First-principles data

| crystal | symmetry | case | experimental value | method | volume [Å³/atom] |
|---|---|---|---|---|---|
| HfPtSi2 | Pmmm | - | - | GGA-PBEsol | 15 |
| orthorhombic ordered TlGaSe0.5Te1.5 | Fmm2, no. 42 | - | - | GGA-PBE | 31 |
| tetragonal ordered Sn0.5Ge0.25Si0.25 | P-4m2, no. 115 | - | - | r2SCAN+SOC | 28 |
| rhombohedral CuAl4 | R-3m, no. 166 | - | - | MACE-MPA-0 (machine-learned potential) | 15 |
| orthorhombic WTiO4 | Cmmm, no. 65 | -3% uniaxial strain along [100] | - | GGA-PBE | 11 |
| cubic ordered AlSb0.25As0.75 | P-43m, no. 215 | - | - | GGA-PBEsol | 25 |
| β-CuBr | P63mc | - | volume 23.77 Å³/atom (diffraction) | GGA-PBE | 23 |
| orthorhombic Li4MoFe3P4 | Amm2, no. 38 | - | - | GGA-PBE | 14 |
| hexagonal Zr6VTe2 | P-62m, no. 189 | - | - | GGA-PBE | 22 |
| o-HfO2 | Pca2_1, no. 29 | - | HfO2 (P21/c): volume 11.53 Å³/atom (diffraction) | GGA-PBE | 11 |
| tetragonal ordered Hf0.25Zr0.5Ti0.25O2 | I-42m, no. 121 | -1.5% uniaxial strain along [100] | - | GGA-PBEsol | 11 |
| rhombohedral CoCu | R-3m, no. 166 | - | - | GGA-PBE | 11 |
| monoclinic ordered Ta1.5Nb0.5O5 | Pm, no. 6 | - | - | PET-MAD-S 1.6 (machine-learned potential) | 14 |
| orthorhombic InGaAlSb3 | Imm2, no. 44 | - | - | GGA-PBE | 32 |
| monoclinic Hf5ZrN6 | P2/m, no. 10 | +1% uniaxial strain along [010] | - | r²SCAN | 12 |
| double perovskite Cs2NaInF6 | - | - | volume 17.65 Å³/atom (diffraction) | LDA | 16 |
| rhombohedral LaAlO3 | R-3c, no. 167 | - | volume 10.85 Å³/atom (diffraction) | SevenNet-l3i5 (machine-learned potential) | 11 |
| orthorhombic ZrMoIr2Si2 | Pmc2_1, no. 26 | at 8 GPa | - | GGA-PBE | 15 |
| PbZnTe2 | I4/mcm | - | - | r2SCAN+SOC | 29 |
| monoclinic ordered Hf0.8Zr0.2O2 | C2/m, no. 12 | at 5 GPa | - | SevenNet-l3i5 (machine-learned potential) | 11 |
| cubic SrZrO3 | Pm-3m, no. 221 | - | SrZrO3 (Pnma): volume 13.79 Å³/atom (diffraction) | LDA | 14 |
| rhombohedral ordered Sn0.5Ge0.5Se | R3m, no. 160 | - | - | rev-vdW-DF2 | 26 |
| CuPt-ordered GaP0.5As0.5 | - | +1.5% uniaxial strain along [0001] | - | GGA-PBE | 22 |
| rhombohedral Pb4SnSe5 | R-3m, no. 166 | -1% biaxial strain in the (0001) plane | - | PET-OMAD-S (machine-learned potential) | 28 |
| baddeleyite-type TiO2 | - | +3% biaxial strain in the (100) plane | unstrained TiO2 (P21/c): volume 8.68 Å³/atom (diffraction) | GGA-PBEsol | 10 |
| tetragonal ordered CuGa0.5Al0.5Te2 | I-4, no. 82 | +1.2% uniaxial strain along [100] | - | GGA-PBE | 28 |
| monoclinic In4NPAs2 | Cm, no. 8 | Cm order with 46% unlike pairs | - | PET-OMat-S (machine-learned potential) | 25 |
| trigonal ordered Zr0.5Ti0.5SSe | P3m1, no. 156 | - | - | optB88-vdW | 23 |
| Li3VO4 | Pmn21 | -1.6% uniaxial strain along [010] | unstrained Li3VO4 (Pmn21): volume 10.65 Å³/atom (diffraction) | GGA-PBE | 11 |
| K2InBiI6 | Fm-3m | at 4.5 GPa | - | GGA-PBEsol | 39 |
| NiGa2Se4 | I-42m | -0.5% biaxial strain in the (001) plane | - | GGA-PBE | 24 |
| tetragonal YGaN2 | P4/mmm, no. 123 | - | - | GGA-PBEsol | 12 |